MACE-MPA-0 (machine-learned potential) gives K2BaSnI6 (potassium barium tin iodide) (space group R3) (+1.6% uniaxial deformation along [11-20], cell otherwise fixed) an energy relative to the unstrained structure of 0.819 meV/atom and a tension-positive uniaxial stress of 0.326 GPa. SevenNet-0 (machine-learned potential) gives corundum-type V2O3 (space group R-3c) (+0.8% uniaxial strain along [0001]) an energy relative to the unstrained structure of 0.243 meV/atom and a tension-positive uniaxial stress of 0.888 GPa. DFT-HSE06 gives Ge4S2SeTe (space group C2/m) (remark: doubtful) a hole conductivity effective mass (directional harmonic mean) of 0.044 m_e. PBEsol+SOC predicts that LiCrSe2 (lithium chromium selenide) (space group R3m) has a net spin moment of 0.75 μB/atom. SevenNet-l3i5 (machine-learned potential) gives K4Na2AsSb (space group P-6m2) a softest optical mode frequency at q = 0 (negative if unstable) of 42.85 cm-1. HSE12 gives TiTe2 (titanium telluride) (space group P63mc) a calculated VBM–CBM gap of 0.00 eV. Experimentally, TiTe2 (P-3m1) has a band gap of 0 eV (metallic, no gap). PET-OMat-S (machine-learned potential) gives ordered Mg0.8Zn0.2O (space group I4/mmm) (remark: without LO-TO splitting) a highest-frequency Γ mode without LO–TO splitting of 618 cm-1. HSE06@PBE predicts that Ca2PBr (space group R-3m) has a calculated Eg (direct) of 2.718 eV. DFT-r2SCAN gives SiSe2 (space group I-42d) a B0 of 25 GPa. revPBE0 predicts that NbRuP (niobium ruthenium phosphide) (space group F-43m) has a calculated VBM–CBM gap of 1.58 eV. SevenNet-0 (machine-learned potential) predicts that the Ti-Pd-Al compound TiPdAl5 (space group P4/mmm) has an elastic constant C44 of 26.36 GPa, a Hill-averaged Poisson ratio of 0.393, an isotropic aggregate VP of 5.783 km s⁻¹, a vt (polycrystal) of 2.432 km s⁻¹ and a ΘD (elastic) of 322.0 K. DFT-r2SCAN gives Al5N2PAs2 (space group R3m) (at p = 8 GPa) a relative volume change of -6.726 %. DFT-PBEsol predicts that ordered CdI0.5Cl2.5 (space group C2) (remark: doubtful) has a hole conductivity effective mass (directional harmonic mean) of 8.689 m_e. SG4 predicts that Y2SiC2N6 (space group C2/m) (remark: doubtful: it includes the strain energy of another functional's geometry) has an energy of mixing ΔE_mix (reference states: Y2C3N6 and Y2Si3N6, both in space group C2/m) of 273.5 meV/atom. DFT-PBEsol predicts that CaSnS2 (calcium tin sulfide) (space group P4/mmm) has a softest optical mode frequency at q = 0 (negative if unstable) of 52.96 cm-1. DFT-HSE06 predicts that NaPbSb (sodium lead antimonide) (space group F-43m) has a calculated VBM–CBM gap of 0.00 eV. DFT-PBEsol predicts that the Ni-Cu-Sn compound Ni2CuSn (space group I4/mmm) has a softest optical mode frequency at q = 0 (negative if unstable) of 149.4 cm-1. WC predicts that GeSi6C (space group P3m1) (biaxially strained by +1.5% in the (0001) plane) has a calculated VBM–CBM gap of 0.00 eV. r2SCAN+D3(BJ) predicts that Na2TlNbO4 (sodium thallium niobium oxide) (space group I-42m) has a softest optical mode frequency at q = 0 (negative if unstable) of 28.30 cm-1, an average high-frequency dielectric constant of 3.679, a long-wavelength refractive index n∞ averaged over polarisation directions of 1.918 and a double refraction (ne − no) of -0.008. DFT-r2SCAN predicts that Zn5InGe (space group P4/mmm) (on the lattice of Au5InGe) has an avg. NN distance rNN of 2.739 Å and an average Zn-site bond length (first coordination sphere) of 2.966 Å. DFT-r2SCAN predicts that Ga5AlP3As3 (space group P3m1) has a ΔEf of -0.52 eV/atom. RPA@r2SCAN predicts that HfIn3N4 (space group Pm-3m) has an energy of mixing ΔE_mix (reference states: HfN and InN, both in space group Fm-3m) of 171.9 meV/atom. PET-OMat-S (machine-learned potential) gives the Mg-Cu-In compound Mg2CuIn (space group Cmmm) a ΔEf of -0.01 eV/atom. SCAN predicts that In3GaP3As (space group Pmm2) has a calculated VBM–CBM gap of 0.70 eV. DFT (LDA) gives gamma-MoC (space group P-6m2) (+2% biaxial strain in the (10-10) plane) a softest optical mode frequency at q = 0 (negative if unstable) of 505.2 cm-1. PET-MAD-S 1.6 (machine-learned potential) predicts that ordered In0.5Ga0.5S (space group Ima2) has an isotropic shear modulus μ (Hill approximation) of 19.12 GPa, an aggregate Young's modulus Y (VRH) of 48.23 GPa, a frequency of the highest optical mode at Γ in the computed cell of 391.9 cm-1, a Hill-averaged Poisson ratio of 0.261, an isotropic aggregate VP of 3.736 km s⁻¹ and a vt (polycrystal) of 2.124 km s⁻¹. DFT-HSE06 predicts that the W-Al compound WAl (space group Cmcm) has a softest optical mode frequency at q = 0 (negative if unstable) of -64.29 cm-1. DFT-PBEsol predicts that TaIr5 (space group Cmmm) (+1.5% biaxial strain in the (001) plane) (remark: without LO-TO splitting) has a highest-frequency Γ mode without LO–TO splitting of 197 cm-1. WC predicts that ScVB4 (scandium vanadium boride) (space group P6/mmm) has an average DOS within approximately ±0.2 eV of the Fermi level of 0.202 states/eV per atom. DFT-r2SCAN predicts that IrSiS (space group P21/c) (remark: doubtful) has a hole conductivity effective mass (directional harmonic mean) of 0.359 m_e. AM05 gives Hf4SiC2P (space group P-6m2) a calculated VBM–CBM gap of 0.00 eV. vdW-DF-cx predicts that MgGeP2 (space group I-42d) has a volume of 22.7 Å³ per atom.